compound & space group & functional & volume [Å³ per atom] & experiment \\
\hline
hexagonal K2ReH9 (potassium nonahydridorhenate) & P-62m & r2SCAN+D4 & 11.8 & volume 12.23 Å³/atom (diffraction) \\
K2Si4O9 & P63/m & LAK & 12.0 & volume 12.00 Å³/atom (diffraction) \\